Calculations on monoclinic Au1 Cu2 Pb1 Pd1 Y1 [Cm, #8] with DFT-r2SCAN yield a ΔH_f of -0.42 eV per atom.
With DFT-HSE06, we obtain for tetragonal As1 In1 O6 Si1 [P42nm, #102] a calculated band-gap energy of 3.20 eV.
With TASK, we obtain for trigonal Hf1 S1 Se1 [P3m1, #156] a calculated smallest vertical gap minus fundamental gap at the TASK level of 0.84 eV.
Calculations on orthorhombic N5 O2 Sc7 [Immm, #71] with DFT-r2SCAN yield a reflectance difference between polarizations at 633 nm of 8 points, a mean interband contribution to Im ε between 800 and 2500 nm of 1.5, a spectrally averaged (700–1350 nm) volume-normalised absorption of a small nanosphere in water of 39.3 μm² per μm³ and a spectrally averaged (400–700 nm) volume-normalised absorption of a small nanosphere in water of 6.2 μm² per μm³.
With HSE06 with independent particles, we obtain for TeO2 [I41/amd] (wavelength: 193) an absorption coefficient α at λ = 193 nm from the HSE06 band structure of 107.11 per μm and an independent-particle optical dielectric constant from the HSE06 band structure of 9.48. Experimentally, TeO2 (alpha, tetragonal paratellurite, P41212) has an electronic permittivity of 5.38 (single crystal, along c, 300 K, FT-IR reflectance).
With DFT-r2SCAN, we obtain for trigonal scandium magnesium nitride (Sc2Mg7N) [P-3m1, #164] a ΔH_f of -0.43 eV per atom.
Calculations on ecandrewsite (ZnTiO3) with DFT-r2SCAN yield a ΔH_f of -2.65 eV per atom. Experiment gives ZnTiO3 (R-3) a formation enthalpy of -309.1 kcal/mol (298 K).
Calculations on orthorhombic Ag1 Cd1 Hg1 O12 Sr2 V3 [Ibca, #73] with DFT-r2SCAN yield a K_0 of 93 GPa.
Calculations on rhombohedral titanium niobium antimonide (Ti3Nb3Sb2) [R32, #155] with r2SCAN+rVV10 yield a density ρ of 7.75 g/cm3, a signed distance to the hull of all other phases (positive above) of 4 meV atom⁻¹, an atomisation energy per atom of 5.50 eV per atom and an electronic DOS g(E_F) of 1.15 per eV per atom.
Calculations on the orthorhombic B1 H4 P1 (021) surface [Amm2, #38] with r2SCAN+rVV10 yield a surface energy σ of 0.21 J/m2.
With DFT-r2SCAN, we obtain for orthorhombic molybdenum ruthenium aluminum boride (Mo3RuAl5B3) [Cmcm, #63] a calculated band-gap energy of 0.00 eV.
Calculations on LiCu [Pm-3m] with DFT-r2SCAN yield a calculated band-gap energy of 0.00 eV.
With DFT-r2SCAN, we obtain for a (01-12)-oriented surface of rhombohedral sodium chloride (Na4Cl) [R-3m, #166] a surface energy σ of 0.22 J/m2.
With r2SCAN+rVV10, we obtain for orthorhombic cesium scandium oxide (CsScO2) [Pbca, #61] a ΔH_f of -2.97 eV per atom.
With HSE06 with spin-orbit coupling where it matters, at 300 K, we obtain for monoclinic titanium tin oxide (TiSn5O12) [Pc, #7] (carriers: electrons) an electron density-of-states effective mass (HSE06) of 0.48 m_e.
Calculations on monoclinic Cr2 Nb1 O14 Sb1 Y4 [C2/m, #12] with r2SCAN+U yield a ΔH_f of -3.15 eV per atom.
With r2SCAN+U, we obtain for trigonal Cr2 Ge2 Ni2 O9 [P-3c1, #165] a density ρ of 5.91 g/cm3 and a signed distance to the hull of all other phases (positive above) of 48 meV atom⁻¹.
Calculations on Mn2Mo3O8 [P63mc] with r2SCAN+U yield a K_0 of 173 GPa.
With r2SCAN+rVV10, we obtain for monoclinic mercury molybdenum oxide (Hg8Mo3O13) [P2/c, #13] a density ρ of 8.63 g/cm3, a signed distance to the hull of all other phases (positive above) of 26 meV atom⁻¹ and an atomisation energy per atom of 3.78 eV per atom.
Calculations on tetragonal C1 F6 Hf2 N2 [P42/mcm, #132] with r2SCANh yield an ε(0) of 14.2.
With TASK, we obtain for CuAu-ordered Ga0.5Al0.5N [P-4m2, #115] a calculated smallest vertical gap minus fundamental gap at the TASK level of 0.00 eV.
With DD-r2SCANH with spin-orbit coupling, we obtain for Rb2AgGaAs2 [Ibam] an excess of the smallest direct bandgap over the fundamental bandgap at the DD-r2SCANH level of 0.04 eV.
Calculations on tetragonal cobalt nickel silicide (CoNi3Si8) [I4/mmm, #139] (spin-orbit: if heavy) with DFT-r2SCAN yield a ρ_ph(300 K) along the best-conducting direction (r2SCAN, SOC-corrected where applicable) of 6.76 μΩ cm, a resistivity anisotropy ρ_max/ρ_min (r2SCAN, with any spin-orbit correction) of 1.02, a ρ_ph(77 K) from Ziman's formula (r2SCAN, with any SOC correction) of 0.63 μΩ cm, a relative increase in electron-phonon resistivity with temperature at 300 K in r²SCAN (spin-orbit correction included, if any) of 0.420 % per K, a Drude scattering time τ at 300 K of 31.0 fs and an unscreened plasma frequency ω_p from the r²SCAN functional of 4.81 eV.
With DFT-r2SCAN, we obtain for tetragonal LaTiPt6 intermetallic [P4/mmm, #123] a net magnetic moment μ of 0.00 μB/atom.
With PBE0, we obtain for Ac2Zr2TaNbO12 [P2] a net magnetic moment μ of 0.00 μB/atom.
With DFT-r2SCAN, we obtain for orthorhombic Ba1 I1 Si1 [Pmm2, #25] a ΔH_f of -1.17 eV per atom.
With DFT-r2SCAN, we obtain for W2Mn3Os [P63/mmc] a G-modulus of 133 GPa and an E-modulus of 331 GPa.
Calculations on a (10-17)-oriented surface of rhombohedral lithium bismuth selenide (LiBiSe2) [R-3m, #166] with r2SCAN+rVV10 yield a surface energy σ of 0.45 J/m2.
With DFT-r2SCAN, we obtain for orthorhombic ordered ScTa0.25Nb0.75O4 [Pmm2, #25] a density ρ of 5.21 g/cm3, a signed distance to the hull of all other phases (positive above) of 35 meV atom⁻¹ and an atomisation energy per atom of 7.06 eV per atom.
With DFT-r2SCAN, we obtain for hexagonal titanium tantalum nitride (TiTaN2) [P63/mmc, #194] a density ρ of 10.59 g/cm3, an atomisation energy per atom of 7.14 eV per atom and an electronic DOS g(E_F) of 0.46 per eV per atom.
With r2SCAN with the coupling to phonons, we obtain for orthorhombic B4 N1 Sc1 Ti4 Zn1 [Pmmm, #47] a r2SCAN Sommerfeld coefficient of 10.46 mJ/(mol K²).
With DFT-HSE06, we obtain for rhombohedral lutetium copper zinc phosphide (LuCu2Zn2P3) [R-3m, #166] a calculated band-gap energy of 0.00 eV.